DFT results

When Li2MgGeTe4 [I-4] is calculated with WC, the lowest optical phonon at the zone centre (negative if imaginary) is 29.80 cm⁻¹.
We ran r2SCAN on NaGaAsH [P63mc] and found that its onset of strong absorption (10 per μm) is 2.731 eV, its reflectance at 589 nm is 27.07 %, its refractive index at 589 nm is 3.145, its extinction coefficient at 589 nm is 0.260, its refractive index at 193 nm is 1.880 and its extinction coefficient at 193 nm is 1.988.
We ran HSE06 on NiZnGe6N6 [Fm-3m] and found that its calculated band gap is 0.9 eV.
When Ba2CuOsO6 [I4/m] is calculated with r2SCAN, the net magnetic moment is 0.2 μB/atom.
We ran rVV10 on C22H32Te4 [P-1] and found that its formation energy is 0.0 eV/atom.
We ran r2SCAN+D3(BJ) on cinnabar (HgS) [P3221] (at 0.5 GPa) and found that its mean electron effective mass is 0.57 m_e. Measurements on HgS (β, F-43m) at ambient pressure find an electron mass of 0.028 m_e.
We ran r2SCAN on MgO [Fm-3m] and found that its shear modulus (Hill average) is 138.7 GPa, its Young's modulus (Hill average) is 328.6 GPa, its elastic constant C11 is 324.3 GPa, its elastic constant C12 is 98.14 GPa and its elastic constant C44 is 159.0 GPa. Measurements on it find a shear modulus of 130 GPa, a Young's modulus of 315 GPa (ceramic, 298 K, typical value), a C11 of 286 GPa (periclase, single crystal, 298 K), a C12 of 95 GPa (periclase, single crystal) and a C44 of 160 GPa (rocksalt, extrapolated to athermal (static) limit).
When Ti₃V₃MoMn [R3̄] is calculated with MACE-MPA-0 (machine-learned potential), the bulk modulus is 101 GPa.
When Mg2Zn3Se3Te2 [R3m] (at 1 GPa) is calculated with PBEsol, the mean electron effective mass is 0.11 m_e.
We ran PET-OMat-S (machine-learned potential) on Al₇PSb₆ [I4̄m2] and found that its shear modulus (Hill average) is 28.95 GPa, its Young's modulus (Hill average) is 73.24 GPa, its elastic constant C11 is 96.47 GPa, its elastic constant C12 is 21.40 GPa, its elastic constant C13 is 39.07 GPa and its elastic constant C33 is 75.48 GPa.
When HfZrV₂Se₂Te₆ [Pm] is calculated with PBEsol+DMFT, the calculated band gap is 0.0 eV.
We ran MS-PBEl on La₂Pd₄GaAl₃ [P4̄m2] (-3.6% uniaxial strain along [001]) and found that its uniaxial stress, positive in tension is -2.180 GPa.
When BeCd3S4 [P-43m] is calculated with PET-MAD-S 1.6 (machine-learned potential), the shear modulus (Hill average) is 24.72 GPa, the Young's modulus (Hill average) is 66.25 GPa, the elastic constant C11 is 89.78 GPa, the elastic constant C12 is 58.52 GPa, the elastic constant C44 is 33.61 GPa and the Poisson's ratio (Hill average) is 0.340.
When Cs₅AgAs₂ [R3̄m] is calculated with WC, the elastic Debye temperature is 114.1 K.
When C₆H₄ClNO [P2₁] (+1% biaxial strain in the (100) plane) is calculated with mTASK (remark: doubtful), the mean electron effective mass is 5.05 m_e.
We ran LDA on Li₂MgI₄ [Cmmm] and found that its formation energy is -1.6 eV/atom.
When Mg₂AgAlTe₄ [I4̄2m] is calculated with WC (remark: doubtful: it includes the strain energy of another functional's geometry), the formation energy is -0.6 eV/atom.
We ran MACE-MPA-0+D3(BJ) (machine-learned potential) on Ir₄Bi₄TeS₃ [R3] and found that its formation energy is -0.3 eV/atom.
We ran PBEsol on InAl₃PSb₃ [Pmm2] and found that its transverse speed of sound in a polycrystal is 2.550 km/s, its elastic Debye temperature is 278.8 K and its hole mass (harmonic mean over directions) is 0.154 m_e.
We ran HSE06+D3(BJ) on 4H-tin disulfide (at 4 GPa) and found that its calculated band gap is 1.8 eV. Experiment gives SnS2 (4-layer polytype, P63mc) at ambient pressure a band gap of 2.22 eV (optical absorption).
When MgZrIrRh [P-42m] is calculated with r2SCAN, the formation energy is -0.8 eV/atom.
We ran PBE0 on SrO₆Br₂ [C2/c] (on the lattice of BaO6Br2) and found that its calculated smallest direct gap is 6.996 eV.
When RuH₃ [Pm3̄m] is calculated with MACE-MPA-0 (machine-learned potential), the longitudinal speed of sound in a polycrystal is 6.397 km/s, the transverse speed of sound in a polycrystal is 3.328 km/s and the elastic Debye temperature is 620.6 K.
We ran SOGGA on Y2TaCo2 [Immm] (+1.5% biaxial strain in the (001) plane) and found that its density of states within about 0.2 eV of the Fermi level is 0.901 states/eV per atom, its energy relative to the unstrained cell is 5.356 meV/atom and its mean in-plane stress, positive in tension is 3.116 GPa.